Simulation summary

DFT (LDA) predicts that NiLi7 in Fm-3m, cubic (at the lattice parameters of NiAg7) has a DOS within ~0.2 eV of E_F of 0.433 states/eV per atom and a largest atomic spin magnetic moment of 0.000 μB.

DFT (r2SCAN) gives Sc2MoAl2Ga in C2/m, monoclinic (+3.6% shear, axes [010] and [100]) a DOS within ~0.2 eV of E_F of 0.704 states/eV per atom, a strain energy of 6.122 meV per atom and a τ of 3.065 GPa.

rSCAN predicts that W2IrCu in Cmmm has a DOS within ~0.2 eV of E_F of 0.583 states/eV per atom.

r²SCAN+SOC predicts that VIr3 in Pm-3m has a DOS within ~0.2 eV of E_F of 0.503 states/eV per atom.

BLYP gives HfTiCN in P-6m2 a DOS within ~0.2 eV of E_F of 0.330 states/eV per atom.

r²SCAN+SOC gives CaCuSi3 in I4mm, tetragonal a DOS within ~0.2 eV of E_F of 0.183 states/eV per atom.

hybrid DFT (HSE06) predicts that Sc3Ru2Cd in P4/mmm, tetragonal (remark: doubtful) has a DOS within ~0.2 eV of E_F of 0.579 states/eV per atom.

AM05 gives Ti3Cu4 in I4/mmm, tetragonal (+1% [001] uniaxial strain) (remark: doubtful: the run may have ended in a false, metastable or unconverged electronic or spin state) a DOS within ~0.2 eV of E_F of 0.612 states/eV per atom and a largest atomic spin magnetic moment of 0.001 μB. In experiments on unstrained Ti3Cu4 (I4/mmm), the ordered moment is 0.17 μB (single crystal, for Ti, 5 K, single-crystal neutron diffraction).

r²SCAN+D3(BJ)+SOC gives Mg2RuGa3 in R-3m, rhombohedral a DOS within ~0.2 eV of E_F of 0.358 states/eV per atom.

HISS predicts that YNiB2 in Amm2, orthorhombic has a DOS within ~0.2 eV of E_F of 0.312 states/eV per atom and a Fermi-surface average of v_F of 4.387 10⁵ m/s.

DFT (r2SCAN) predicts that beta-ZrSi in Cmcm (+2% biaxial strain in the (010) plane) has a DOS within ~0.2 eV of E_F of 0.293 states/eV per atom, a strain energy of 14.09 meV per atom and a mean in-plane normal stress in the tension-positive convention of 6.102 GPa.

OFR2 gives CuAu-type NbIr (-1% [100] uniaxial strain) a DOS within ~0.2 eV of E_F of 0.809 states/eV per atom, a Fermi-surface average of v_F of 6.240 10⁵ m/s, a strain energy of 2.040 meV per atom and a uniaxial stress (tension positive) of -3.871 GPa.